Computed values

compound & space group & functional & result & lab value \\
\hline
Hf$_3$ZrCN$_3$ & Pm$\bar{3}$m & r2SCAN & ratio of the second-greatest to the greatest of the three principal plasma energies 1 & - \\
NiHfS2 & P3m1 & HSE06 & calculated band gap 0.68 eV & - \\
Rb2PtSe2 & Immm & r²SCAN+rVV10 & change of the mean refractive index with pressure 15.66 10⁻³ per GPa; largest stress-optic coefficient 33.5 per TPa; largest acousto-optic figure of merit for longitudinal sound 30.36 10⁻¹⁵ s³/kg; largest Brillouin figure n⁷p²/ρv 579.5 10⁻⁹ m² s/kg & - \\
cubic Cs$_2$AgBiBr$_6$ & - & an optimally tuned hybrid with spin-orbit coupling & calculated band gap 2.62 eV & band gap 1.87 eV (cubic double perovskite, 300 K, optical absorption) \\
LiBi(TeO3)2 & Pc & r2SCAN & net moment 0.00 μB/atom & - \\
CsCuHfS3 & Cmcm & r2SCAN & net moment 0.00 μB/atom & - \\
ZrBr$_4$ & Cmmm & r²SCAN+rVV10 & lowest optical vibration 4 cm⁻¹; highest vibration at Γ, with the longitudinal shift 322 cm⁻¹ & - \\
Ba$_4$Bi$_2$O & I4mm & HSE06 & calculated least direct gap 1.07 eV & - \\
Mg$_2$CuTl & Fm$\bar{3}$m & a learned potential, on a structure that the potential relaxed and DFT didn't & volume by a learned potential, on a structure that it relaxed and DFT didn't 18.80 Å³ per atom; formation energy by a learned potential, on a structure that it relaxed and DFT didn't -0.020 eV per atom; energy above rivals by a learned potential, on a structure that it relaxed and DFT didn't 85 meV per atom & - \\
Cs$_2$MgSiCl$_6$ & Fm$\bar{3}$m & r²SCAN+rVV10 & density 3.29 g/cm³; energy above competing phases 169 meV/atom; cohesive energy 3.46 eV/atom & - \\
half-Heusler TiRhSb & - & r2SCAN & density-of-states mass of the electrons 1.55 mₑ; electron mass in the lightest direction 0.72 mₑ; electron mass in the heaviest direction 0.72 mₑ; electrons' distance to the next band at their edge 0.24 eV; density-of-states mass of the holes 3.05 mₑ; hole mass in the lightest direction 0.94 mₑ & - \\
Na$_2$Li$_2$TiS$_4$ & I$\bar{4}$2m & r²SCAN+rVV10 & net moment 0.00 μB/atom & - \\
KAs4O6(N3) & P6/mmm & r²SCAN+rVV10 & density 3.62 g/cm³; energy above competing phases 93 meV/atom; cohesive energy 4.21 eV/atom & - \\
NbMoN & P4/nmm & optB86b-vdW & density 9.08 g/cm³; energy above competing phases -11 meV/atom; states at Fermi level 0.28 per eV per atom & - \\
Ir$_3$Zn$_2$Ge & P4/nmm & r2SCAN & energy of formation -0.26 eV/atom & - \\
Na$_2$LiAlF$_6$ & P2$_1$/c & PBE0 & net moment 0.00 μB/atom & - \\